Simulation summary

Task: estimate the DFT (r2SCAN) result for Rb2CaSe2O8 in R-3m.
Answer: volume 15.6 Å³/atom

Task: estimate the DFT-PBEsol result for trigonal Al₂TeO₆ in P3̄1m ((112̄0) plane strained biaxially by -3%).
Answer: volume 9.0 Å³/atom

Q: What does hybrid DFT (HSE06) give for beta-MoSi₂?
A: The calculated band gap is 0.56 eV.

Task: estimate the PBE0 result for Sn5SiN8 in R-3m.
Answer: calculated band gap 2.30 eV

Q: What does DFT (r2SCAN) give for monoclinic ordered Ge₁.₂₅Si₁.₇₅C in Pm (under 15 GPa pressure)?
A: The density of states within about 0.4 eV of the Fermi level is 0.098 states/eV per atom.

Q: What does DFT-PBEsol give for TiCo4Al3 in I4/mmm?
A: The magnetic moment is 0.12 μB/atom.

Task: estimate the PBEsol+D3(BJ) result for α-CF₄ in C2/c (under 1 GPa pressure).
Answer: volume 11.1 Å³/atom
As measured, CF4 (C2/c) at ambient pressure has a volume of 13.32 Å³/atom (diffraction).

Q: What does r2SCAN+D3(BJ) give for triclinic NbI₅ in P1̄ (under 6 GPa pressure) (remark: doubtful)?
A: The electron effective mass is 1.39 m_e.

Q: What does v2-sregTM give for Fr3KBr4 in Cmmm (-3% uniaxial strain along [010]) (remark: doubtful)?
A: The hole mass (harmonic mean over directions) is 1.271 m_e.

Q: What does rigid-ion Morse (force field) give for post-perovskite Fe₂O₃ ((001) plane strained biaxially by -1.6%)?
A: The volume is 8.8 Å³/atom.
Measurements on unstrained Fe2O3 (R-3c) find a volume of 10.04 Å³/atom (diffraction).

Q: What does optB88-vdW give for tetragonal CuPbSeF in P4/nmm?
A: The hole mass (harmonic mean over directions) is 0.872 m_e.

Task: estimate the hybrid DFT (HSE06) result for monoclinic La₂Co₂PbGe₃Si₂ in Cm (remark: doubtful: it includes the strain energy of another functional's geometry).
Answer: energy relative to the C2 order -1.276 meV/atom

Task: estimate the hybrid DFT (HSE06) result for epsilon-TaN in P6̄2m (uniaxial strain ∥ [11̄00]: +3%, transverse dimensions constant).
Answer: calculated band gap 0.00 eV
In the lab, unstrained TaN (ε, hexagonal, P-62m) shows a band gap of 0 eV (a metal, no gap).

Q: What does DFT-PBEsol give for Mg3CdZn2S6 in Cm?
A: The volume is 21.8 Å³/atom.

Task: estimate the DFT-PBEsol result for rhombohedral Y₃Co₇Pt₂ in R3̄m.
Answer: density of states within about 0.4 eV of the Fermi level 1.209 states/eV per atom, spin polarisation near the Fermi level -53.94 %, shear modulus (Hill average) 48.16 GPa, Young's modulus (Hill average) 131.0 GPa, elastic constant C11 235.7 GPa and elastic constant C12 134.4 GPa

Task: estimate the DFT (r2SCAN) result for ZrNiGe2 in P4/nmm.
Answer: volume 16.2 Å³/atom

Task: estimate the WC result for rocksalt CdS (under 2.5 GPa pressure).
Answer: volume 19.2 Å³/atom
Experimentally, CdS (F-43m) at ambient pressure has a volume of 24.81 Å³/atom (diffraction).

Task: estimate the r2SCAN+rVV10 result for orthorhombic ordered W₀.₅Mo₀.₅O₂ in Amm2 (remark: doubtful).
Answer: electron effective mass 0.62 m_e

Task: estimate the r2SCAN+rVV10 result for triclinic C₉Fe₃O₉Te₂ in P1̄.
Answer: volume 16.3 Å³/atom
In the lab, it shows a volume of 17.23 Å³/atom (diffraction).

Q: What does HSE06+D3 give for triclinic C₄H₅N₃O₂ in P1 ([100] axis strained uniaxially by +1.5%)?
A: The lattice constant a is 4.072 Å, the lattice constant b is 5.686 Å, the lattice constant c is 5.986 Å, the density is 1.578 g/cm³, the mean distance to the nearest neighbour is 1.169 Å and the shortest distance from N to its first shell of neighbours is 1.227 Å.
Measurements on C4H5N3O2 (P1) find a = 3.898, b = 5.723, c = 6.267 Å (single crystal, 104.8 K, single-crystal X-ray diffraction, on the paper's own axes).

Q: What does MACE-MPA-0 (machine-learned potential) give for trigonal ordered Cd₀.₁₂₅Zn₀.₈₇₅O in P3m1 ((112̄0) plane strained biaxially by +1%)?
A: The energy relative to the unstrained cell is 1.375 meV/atom and the mean in-plane stress, positive in tension is 1.719 GPa.

Task: estimate the sX-LDA result for Ba3SrCu4O8 in Cm (+2% biaxial strain in the (010) plane).
Answer: calculated band gap 0.00 eV

Task: estimate the hybrid DFT (HSE06) result for monoclinic ordered Mg₀.₅Hg₀.₅Se in Pm.
Answer: volume 27.8 Å³/atom

Task: estimate the DFT-PBEsol result for trigonal In₃AlN₃P in P3m1.
Answer: density of states within about 0.2 eV of the Fermi level 0.111 states/eV per atom